{"formula": "YTiNbO6", "sg": "P21/c", "xc": "r²SCAN, of the electrons alone, at long wavelengths", "refractive index": 2.312, "birefringence": 0.164}
{"formula": "Na1 O6 Te1 U1", "sg": "C2/m", "xc": "r²SCAN, of the electrons alone, at long wavelengths", "refractive index": 2.234, "birefringence": 0.229}
{"formula": "α-Sr2V2O7", "sg": "P-1", "xc": "r²SCAN, of the electrons alone, at long wavelengths", "refractive index": 1.850, "birefringence": 0.051}
{"formula": "As1 Cs1 O4 Pb1", "sg": "C2", "xc": "r²SCAN, of the electrons alone, at long wavelengths", "refractive index": 1.705, "birefringence": 0.042}
{"formula": "sodium gallium sulfide NaGaS2", "sg": "I4/mcm", "xc": "r²SCAN, of the electrons alone, at long wavelengths", "refractive index": 2.201, "birefringence": 0.282}
{"formula": "Mo1 O6 Te1", "sg": "Pc", "xc": "r²SCAN, of the electrons alone, at long wavelengths", "refractive index": 2.283, "birefringence": 0.174}
{"formula": "aluminum tantalum oxide AlTaO4", "sg": "P2/c", "xc": "r²SCAN, of the electrons alone, at long wavelengths", "refractive index": 2.061, "birefringence": 0.155}
{"formula": "Cs2 Mo3 O12 Te1", "sg": "P63", "xc": "r²SCAN, of the electrons alone, at long wavelengths", "refractive index": 2.031, "birefringence": 0.129, "experiment": "size of the birefringence 0.184 (for light of 546.1 nm)"}
{"formula": "As2 K3 O14 V3", "sg": "P31m", "xc": "r²SCAN, of the electrons alone, at long wavelengths", "refractive index": 1.891, "birefringence": 0.394}
{"formula": "Ca1 Hf1 O5 Si1", "sg": "C2/c", "xc": "r²SCAN, of the electrons alone, at long wavelengths", "refractive index": 1.828, "birefringence": 0.067}
{"formula": "Cu1 F1 Se1 Sr1", "sg": "P4/nmm", "xc": "r²SCAN, of the electrons alone", "refractive index": 2.309, "birefringence": 0.385}
{"formula": "lithium protactinium fluoride LiPaF6", "sg": "Fm-3m", "xc": "r²SCAN, of the electrons alone, at long wavelengths", "refractive index": 1.410, "birefringence": 0.000}
{"formula": "KTl2AlF6", "sg": "Fm-3m", "xc": "r²SCAN, of the electrons alone, at long wavelengths", "refractive index": 1.650, "birefringence": 0.000}
{"formula": "Ge1 S2 Zn1", "sg": "Pnma", "xc": "r²SCAN, of the electrons alone, at long wavelengths", "refractive index": 2.615, "birefringence": 0.131}
{"formula": "tetragonal SrTiO3", "sg": "I4/mcm", "xc": "r²SCAN, of the electrons alone, at long wavelengths", "refractive index": 2.377, "birefringence": 0.002, "experiment": "SrTiO3 (Pm-3m): refractive index 2.41 (visible light); SrTiO3 (phase not stated): size of the birefringence 0.001 (single crystal, 99% 18O-substituted, ferroelectric, approximate low-temperature maximum, zero field, rotating analyzer)"}
{"formula": "indium titanium oxide In2TiO5", "sg": "Pnma", "xc": "r²SCAN, of the electrons alone, at long wavelengths", "refractive index": 2.231, "birefringence": 0.127}
{"formula": "pseudowollastonite-type BaGeO3", "xc": "r²SCAN, of the electrons alone, at long wavelengths", "refractive index": 1.705, "birefringence": 0.061, "experiment": "BaGeO3 (hexagonal): refractive index 1.726 (at 589 nm, greatest principal value)"}
{"formula": "C2 Li1 O2", "sg": "C2/m", "xc": "r²SCAN, of the electrons alone", "refractive index": 1.664, "birefringence": 0.307}
{"formula": "Be2 F3 O3 V1", "sg": "P21", "xc": "r²SCAN, of the electrons alone, at long wavelengths", "refractive index": 1.641, "birefringence": 0.179}
{"formula": "N2 Se1 Zr2", "sg": "P63/mmc", "xc": "r²SCAN, of the electrons alone, at long wavelengths", "refractive index": 3.060, "birefringence": 0.095}
{"formula": "calcium lead fluoride Ca2Pb7F18", "sg": "P42/mnm", "xc": "r²SCAN, of the electrons alone, at long wavelengths", "refractive index": 1.728, "birefringence": 0.000}
{"formula": "La3O3(BO3)", "sg": "Cmc21", "xc": "r²SCAN, of the electrons alone, at long wavelengths", "refractive index": 1.976, "birefringence": 0.129, "experiment": "La3O3(BO3) (phase not stated): refractive index 1.907 (at 589 nm, least principal value)"}
{"formula": "TiPN3", "sg": "Pmc21", "xc": "r²SCAN, of the electrons alone, at long wavelengths", "refractive index": 2.640, "birefringence": 0.473}
{"formula": "sodium niobium oxide NaNbO2", "sg": "P63/mmc", "xc": "r²SCAN, of the electrons alone, at long wavelengths", "refractive index": 2.789, "birefringence": 1.346}